Simulation summary

Formula, Space group, System, Functional, Result, experimental value
Ti3Ni2, P-3m1, -, DFT-PBE, net magnetic moment 0.46 μB/atom, -
YLuV2O8, I-4m2, -, DFT-PBEsol, mean electron effective mass 1.10 m_e, -
rocksalt SrO, -, -, PBE0@PBE, computed band gap 5.76 eV, band gap 5.7 eV
ordered AlP0.5As0.5, P3m1, -, DFT (LDA), volume 21.2 Å³/atom, -
B1 PbSe, -, -, DFT-PBEsol, bulk modulus 54 GPa, "bulk modulus 47.9 GPa (rock salt, 298 K, high-pressure neutron powder diffraction)"
vacancy-ordered double perovskite Rb2PtCl6, Fm-3m, on the lattice of Cs2PtCl6, DFT (r2SCAN), mean distance to the nearest neighbour 2.633 Å; mean distance from the Rb site to its 12 nearest neighbours 3.655 Å, -
rock-salt SrS, Fm-3m, -0.75% biaxial strain in the (001) plane, PBEsol on HSE06 bands with spin–orbit coupling, "electron mobility at 300 K (mean over directions) 58.84 cm²/(V s); electron mobility at 300 K (in the strained plane, on average) 58.23 cm²/(V s); electron mobility at 300 K (normal to the strained plane) 60.06 cm²/(V s)", -
zinc-blende ZnS, F-43m, "+1.5% uniaxial strain along [111], other dimensions held", HSE06@PBE, computed smallest direct gap 3.311 eV, "unstrained ZnS (cubic, F-43m): band gap 3.8 eV (single crystal)"
NbRuPtIr, P4mm, -, DFT (LDA), density of states within about 0.2 eV of the Fermi level 0.733 states/eV per atom; mean Fermi velocity 4.071 10⁵ m/s, -
Ga3InN, Pm-3m, -, DFT-PBE, density of states within about 0.2 eV of the Fermi level 0.448 states/eV per atom, -
HfMoCO, P3m1, with the lattice vectors of HfMoCN, DFT-PBEsol, mean distance to the nearest neighbour 2.195 Å; mean distance from the O site to its 6 nearest neighbours 2.259 Å, -
β-cristobalite SiO2, I-42d, +3% (001) biaxial strain, DFT-PBEsol, "elastic constant C33 74.03 GPa; elastic constant C44 17.12 GPa; energy relative to the unstrained cell 3.071 meV/atom; mean in-plane stress, positive in tension 1.197 GPa; Poisson's ratio (Hill average) 0.049; longitudinal speed of sound in a polycrystal 5.295 km/s", "unstrained SiO2 (amorphous): longitudinal speed of sound 5.96 km/s (typical value for silica optical fibre); unstrained SiO2 (amorphous, vitreous): Poisson's ratio 0.17 (298 K)"